Simulation summary

At the HSE06 level, Ca2PbSnTe4 (#123) shows a computed direct gap Eg^dir of 0.78 eV, a density of 5.76 g/cm^3 and an E_compound − E_competing phases of 6 meV per atom. At the HSE06 level, wurtzite-stannite Cu2MgSiS4 shows a computed direct gap Eg^dir of 3.06 eV, a density of 3.37 g/cm^3 and an E_compound − E_competing phases of -26 meV per atom. As measured, it has a band gap of 3.2 eV (powder, UV/Vis/NIR diffuse reflectance) and a density of 3.392 g/cm³ (orthorhombic, from X-ray cell).